First-principles data

DFT (r2SCAN) run on CuBrCl [#8] finished: volume = 25.1 Å³/atom
r2SCAN+U+rVV10 run on MnScO3 [#14] finished: largest atomic moment = 3.33 μB, magnetisation = 0.90 T, lead of parallel spins over the best other order = 4 meV per magnetic atom; vs experimental value: MnScO3 (hexagonal YMnO3 type, P63cm): ordered moment 4 μB (for Mn, approximate, neutron diffraction)
hybrid DFT (HSE06) run on GaGeTe [P-3m1] finished: calculated band gap = 0.97 eV
DFT (r2SCAN) run on HfCuGe2 [P4/nmm] finished: calculated band gap = 0.00 eV; vs experimental value: band gap 0 eV (a metal, no gap)
DFT (r2SCAN) run on MnFe2CoB4 [#44] (remark: the magnetic order is undecided) finished: largest atomic moment = 2.11 μB, magnetisation = 0.00 T, size of the spin polarisation at Fermi level = 0.0 %, lead of parallel spins over the best other order = -8 meV per magnetic atom
G₀W₀@r2SCAN run on (H3O)K3(HSO4)4 [P1] finished: calculated excess of the least direct gap over the band gap by G0W0, before the exciton = 0.04 eV
r2SCAN+rVV10 run on ThSeS [#11] finished: density = 8.03 g/cm³, energy above competing phases = 14 meV/atom, cohesive energy = 6.28 eV/atom
DFT (r2SCAN) run on Li3CuMn4O12 [#44] finished: density = 4.52 g/cm³, energy above competing phases = 245 meV/atom, cohesive energy = 4.40 eV/atom, states at Fermi level = 0.31 per eV per atom